Task: estimate the hybrid DFT (HSE06) result for ordered Mg0.8Cd0.2Te [I-4, no. 82].
Answer: calculated smallest direct band-gap energy Eg,dir 2.95 eV

Task: estimate the DFT (r2SCAN) result for ErIrNi4 [P6/mmm, no. 191] (remark: 4f moments left out; the magnetic order is undecided).
Answer: net magnetic moment μ 0.0 Bohr magnetons per atom

Task: estimate the r²SCAN+U result for the (210) surface of CuMg4O5 [Pnnm].
Answer: surface energy per unit area 1.2 J m-2

Task: estimate the HSE06 with spin-orbit coupling where it matters, at 300 K result for Al5Ga2IrO12 [R3, no. 146].
Answer: m*_DOS,e (HSE06) 0.39 mₑ

Q: What does DFT (r2SCAN) give for Bi18IrO36Y5 [P-3, no. 147]?
A: The bulk elastic modulus is 61 GPa.

Experimentally, MoO4Zn (P-1) has a volume of 14.27 Å³/atom (diffraction).
Task: estimate the DFT (r2SCAN) result for triclinic MoO4Zn.
Answer: volume per atom 14 Å^3/atom

Task: estimate the DFT (r2SCAN) result for AsNi3Sb [Pnma, no. 62].
Answer: net magnetic moment μ 0.0 Bohr magnetons per atom

Task: estimate the r²SCAN+rVV10 result for Be2N12P4W3 [Cmcm, no. 63].
Answer: volume per atom 10 Å^3/atom

Q: What does DFT (r2SCAN) give for CoZn2Al4 [Cmcm]?
A: The net magnetic moment μ is 0.0 Bohr magnetons per atom.

Task: estimate the DD-r²SCANH with spin-orbit coupling result for HfO2 [Pca21, no. 29].
Answer: DD-r²SCANH direct–fundamental gap difference Eg,dir − Eg 0.28 eV

Q: What does r²SCAN+D4 give for O11V2W2 [P-1, no. 2]?
A: The formation enthalpy is -2.4 eV atom⁻¹.

Q: What does DFT (r2SCAN) give for ordered Cs0.5Na0.5Zr3CoP2S2 [R-3m, no. 166]?
A: The volume per atom is 19 Å^3/atom.